Computed values

PET-OMAD-S (machine-learned potential) gives AuCu2I3 in P3m1 an elastic constant C44 of 10.87 GPa.
MACE-MPA-0 (machine-learned potential) gives Ta2NbN3 in P-6 an elastic constant C44 of 96.02 GPa, a ν_VRH of 0.374, a polycrystalline longitudinal sound velocity of 6.388 km/s, a transverse sound velocity v_t of the polycrystalline aggregate of 2.865 km/s and a Debye temperature Θ_D from the average sound velocity of 428.0 K.
LDA gives B2NP in P-6m2, #187 (remark: doubtful) an elastic constant C44 of 10.08 GPa and a ν_VRH of 0.276.
MACE-MPA-0 (machine-learned potential) predicts that Cu4WO4 in I4/mmm, #139 has an elastic constant C44 of 53.30 GPa, a ν_VRH of 0.338, a polycrystalline longitudinal sound velocity of 4.671 km/s, a transverse sound velocity v_t of the polycrystalline aggregate of 2.309 km/s and a Debye temperature Θ_D from the average sound velocity of 346.4 K.
PBEsol predicts that Hg4Se3Te in P3m1, #156 has an elastic constant C44 of 11.42 GPa, a ν_VRH of 0.373, a polycrystalline longitudinal sound velocity of 2.866 km/s, a transverse sound velocity v_t of the polycrystalline aggregate of 1.291 km/s and a Debye temperature Θ_D from the average sound velocity of 139.1 K.
MACE-MPA-0 (machine-learned potential) predicts that CsPd2O3 in R-3m has an elastic constant C44 of 11.85 GPa, a ν_VRH of 0.338, a polycrystalline longitudinal sound velocity of 3.698 km/s, a transverse sound velocity v_t of the polycrystalline aggregate of 1.829 km/s and a Debye temperature Θ_D from the average sound velocity of 227.3 K.
PET-OMat-S (machine-learned potential) gives Mn2ZrTiO6 in R3 an elastic constant C44 of 45.84 GPa, a ν_VRH of 0.328, a polycrystalline longitudinal sound velocity of 6.716 km/s, a transverse sound velocity v_t of the polycrystalline aggregate of 3.397 km/s and a Debye temperature Θ_D from the average sound velocity of 495.9 K.
PET-OMAD-S (machine-learned potential) predicts that Ge3Si in P-4m2, #115 has an elastic constant C44 of 53.06 GPa, a ν_VRH of 0.246, an empirical-model Hv of 6.451 GPa, a polycrystalline longitudinal sound velocity of 5.226 km/s, a transverse sound velocity v_t of the polycrystalline aggregate of 3.031 km/s and a Debye temperature Θ_D from the average sound velocity of 357.6 K.
PET-MAD-S 1.6 (machine-learned potential) gives SrZnSi3 in I4mm an elastic constant C44 of 51.47 GPa, a ν_VRH of 0.314, a polycrystalline longitudinal sound velocity of 5.000 km/s, a transverse sound velocity v_t of the polycrystalline aggregate of 2.602 km/s and a Debye temperature Θ_D from the average sound velocity of 324.6 K.
PET-OMat-S (machine-learned potential) gives Al2CoCu in P4/mmm, #123 an elastic constant C44 of 111.3 GPa, a ν_VRH of 0.296, a polycrystalline longitudinal sound velocity of 6.230 km/s, a transverse sound velocity v_t of the polycrystalline aggregate of 3.355 km/s and a Debye temperature Θ_D from the average sound velocity of 481.3 K.
PET-OMat-S (machine-learned potential) gives In2CuSn in P4/mmm an elastic constant C44 of 7.88 GPa, a ν_VRH of 0.416, a polycrystalline longitudinal sound velocity of 2.873 km/s, a transverse sound velocity v_t of the polycrystalline aggregate of 1.087 km/s and a Debye temperature Θ_D from the average sound velocity of 129.8 K.
PBEsol gives YCu2Lu in Fm-3m, #225 an elastic constant C44 of 43.18 GPa, a ν_VRH of 0.288, a polycrystalline longitudinal sound velocity of 4.046 km/s, a transverse sound velocity v_t of the polycrystalline aggregate of 2.206 km/s and a Debye temperature Θ_D from the average sound velocity of 272.9 K.
MACE-MPA-0 (machine-learned potential) predicts that Fe3Co2Mn7 in P-4m2 has an elastic constant C44 of 135.9 GPa, a ν_VRH of 0.223, a polycrystalline longitudinal sound velocity of 5.484 km/s, a transverse sound velocity v_t of the polycrystalline aggregate of 3.274 km/s and a Debye temperature Θ_D from the average sound velocity of 488.0 K.
PET-OMat-S (machine-learned potential) predicts that lithium iron arsenate in I-4, #82 has an elastic constant C44 of 24.09 GPa.
GFN1-xTB (tight binding) gives In2Al3NP4 in R3m, #160 an elastic constant C44 of 23.78 GPa, a ν_VRH of 0.329, an empirical-model Hv of 3.950 GPa, a polycrystalline longitudinal sound velocity of 5.474 km/s, a transverse sound velocity v_t of the polycrystalline aggregate of 2.765 km/s and a Debye temperature Θ_D from the average sound velocity of 330.6 K.
PW91 gives rock-salt LaO in Fm-3m an elastic constant C44 of 52.67 GPa, a ν_VRH of 0.273, a polycrystalline longitudinal sound velocity of 5.365 km/s, a transverse sound velocity v_t of the polycrystalline aggregate of 2.998 km/s and a Debye temperature Θ_D from the average sound velocity of 384.0 K. As measured, LaO (Fm-3m) has a Debye temperature of 305 K (polycrystal, calorimetric, normal-state heat capacity).